As₂Se₃ (P2₁/c, monoclinic) | HSE06+D3 | volume: 23.7 Å³ per atom [experimental value: volume = 25.62 Å³/atom (diffraction)]
TlAl₃V₄O₁₆ (R3̄, rhombohedral) | r2SCAN+rVV10 | bulk modulus: 71 GPa
SrLa2O3S (R3m) | r2SCAN meta-GGA | density: 5.50 g/cm³ | energy above competing phases: 43 meV/atom | cohesive energy: 6.31 eV/atom
Y₃Cu₄Si₄ (Pmmn, orthorhombic) | r2SCAN meta-GGA | density: 5.55 g/cm³ | cohesive energy: 4.86 eV/atom | states at Fermi level: 0.324 per eV per atom
Co₇Ge₂ (112̄0) surface (P3̄m1, trigonal) | r2SCAN meta-GGA | surface energy: 1.76 J/m²
Cu₂HgSnTe₄ (Pc, monoclinic), no spin | r2SCAN+rVV10 | density: 6.69 g/cm³ | cohesive energy: 2.96 eV/atom | states at Fermi level: 0.009 per eV per atom [experimental value: Cu2HgSnTe4 (stannite, I-42m): density = 6.76 g/cm³ (300 K, X-ray)]
Ti₂FeCo (111) surface (Fm3̄m, cubic) | r2SCAN meta-GGA | work function: 3.76 eV
AcAl2 (Imma) | r2SCAN meta-GGA | volume: 26.2 Å³ per atom
Ca₂Pd₇ZnP₃ (101) surface (I4̄m2, tetragonal) | r2SCAN meta-GGA | surface energy: 1.28 J/m²
HfMoCo₂Si₂ (Cmc2₁, orthorhombic) | r2SCAN+rVV10 (remark: the magnetic order is undecided) | net moment: 0.00 μB per atom
ScSiTe (P4/nmm, tetragonal) | r2SCAN meta-GGA | calculated band gap: 0.00 eV
Co3Rh (C2/m) | r2SCAN meta-GGA | net moment: 1.68 μB per atom
LiPt5Cu3 (Pmmm) | r2SCAN meta-GGA | shear modulus: 64 GPa | Young's modulus: 174 GPa
Pa₂O₄F (R3̄m, rhombohedral) | r2SCAN meta-GGA | density: 9.17 g/cm³ | energy above competing phases: -6 meV/atom | cohesive energy: 7.43 eV/atom | states at Fermi level: 0.33 per eV per atom
CoRh₃ (Pm3̄m, cubic) | r2SCAN meta-GGA | volume: 13.3 Å³ per atom
LiSr₃NH₄ (I4/mcm, tetragonal) | r2SCAN meta-GGA | energy of formation: -0.58 eV per atom
Li₂Ta₇Se₁₂ (P3̄1m, trigonal) | r2SCAN meta-GGA | density: 8.80 g/cm³ | energy above competing phases: 8 meV/atom | cohesive energy: 5.25 eV/atom | states at Fermi level: 0.23 per eV per atom
HfGe₂ (P6₂22, hexagonal) | DFT (PBEsol) | density: 10.40 g/cm³ | energy above competing phases: 33 meV/atom | states at Fermi level: 0.35 per eV per atom
FeAl (P4/mmm, tetragonal) | r2SCAN meta-GGA | spin polarisation of the current, negative for the minority spin: 0.00 % | lowest plasma frequency of any direction: 4.58 eV | highest plasma frequency of any direction: 5.01 eV | resistivity times mean free path: 10.5 10⁻¹⁶ Ω m² | resistivity times mean free path, along the best axis: 9.4 10⁻¹⁶ Ω m² | resistivity times mean free path, along the worst axis: 11.1 10⁻¹⁶ Ω m²
HfZr₃CN₃ (Pm3̄m, cubic) | r2SCAN meta-GGA | bulk modulus: 261 GPa
α-SnO (001) surface | r2SCAN meta-GGA | ionization potential: 4.51 eV [experimental value: SnO (P4/nmm): ionisation energy = 4.65 eV (film, p-type, measured in air, photoelectron spectroscopy in air)]
In3GaN4 (I-42m) | r2SCAN meta-GGA | shear modulus: 66 GPa | Young's modulus: 172 GPa
NiRhO3 (R3c), (01-12) surface, slab: large | r2SCAN meta-GGA | adsorption energy of H2O by r2SCAN: -1.33 eV | adsorption energy of NH3 by r2SCAN: -1.78 eV | adsorption energy of H2O less that of NH3 by r2SCAN: 0.45 eV
MgSb2 (Immm), (013) surface | r2SCAN+rVV10 | surface energy: 0.52 J/m²
Cu₂CdSiS₄ (I4̄2m, tetragonal) | HSE06 hybrid DFT | calculated least direct gap: 2.35 eV [experimental value: Cu2CdSiS4 (orthorhombic, Pmn21): band gap = 2.45 eV]
In₅Se₇ (R3̄, rhombohedral) | r2SCAN+rVV10 | shear modulus: 19 GPa | Young's modulus: 50 GPa
InSbS₃ (R3̄, rhombohedral) | r2SCAN+rVV10 | net moment: 0.00 μB per atom
Mo₂P (Pnma, orthorhombic) | r2SCAN meta-GGA | bulk modulus: 239 GPa
YAgHfSe₄ (110) surface (P4₁22, tetragonal), slab: large | the study of adsorption in HSE06+D4 (starting from r2SCAN's structures) | adsorption energy of CO by HSE06+D4: -0.77 eV
BiInO₄ (P2/c, monoclinic) | r2SCAN meta-GGA | shear modulus: 59 GPa | Young's modulus: 156 GPa
CaSiF₆ (Pn3̄, cubic) | r2SCAN meta-GGA | energy of formation: -3.77 eV per atom [experimental value: CaSiF6 (tetragonal): formation enthalpy = -2824 kJ/mol, or -3.659 eV/atom (298.15 K)]
Ga3Al5O12 (Cm) | r2SCAN meta-GGA | density: 4.58 g/cm³ | energy above competing phases: 9 meV/atom | cohesive energy: 5.87 eV/atom